{"formula": "MoReSSe3", "sg": "P3m1, no. 156", "xc": "DFT-PBE", "theoretical energy gap [eV]": 0.0}
{"formula": "CuPt-ordered GaInP2", "sg": "R3m, no. 160", "xc": "WC", "directionally averaged hole effective mass (harmonic mean) [m0]": 0.156}
{"formula": "CCr3N2", "sg": "P-3m1, no. 164", "xc": "MACE-MPA-0 (machine-learned potential)", "lowest zone-centre optic mode frequency (negative when imaginary) [1/cm]": -67.80}
{"formula": "HfO8Si2Zr", "sg": "I-4m2, no. 119", "case": "under 12 GPa pressure", "expt.": "HfO8Si2Zr (alloy, I41/amd) at ambient pressure: highest zone-centre phonon = 1014 cm⁻¹ (Raman spectroscopy)", "xc": "DFT-PBEsol", "remark": "without LO-TO splitting", "highest-frequency Γ mode without LO–TO splitting [1/cm]": 1067}
{"formula": "AlInO3", "sg": "C2/m, no. 12", "xc": "DFT-r2SCAN", "remark": "doubtful: it includes the strain energy of another functional's geometry", "ΔHf [eV per atom]": -2.5}
{"formula": "MgO", "sg": "F-43m", "expt.": "MgO (Fm-3m): band gap = 7.8 eV (direct)", "xc": "DFT-HSE06", "theoretical energy gap [eV]": 5.4}
{"formula": "NiAs-type MoN", "sg": "P63/mmc", "expt.": "MoN (P63mc): volume = 10.01 Å³/atom (diffraction)", "xc": "LAK", "atomic volume [Å3/atom]": 10}
{"formula": "LuO8ScTa2", "sg": "P2, no. 3", "xc": "MACE-MPA-0 (machine-learned potential)", "remark": "without LO-TO splitting", "highest-frequency Γ mode without LO–TO splitting [1/cm]": 796}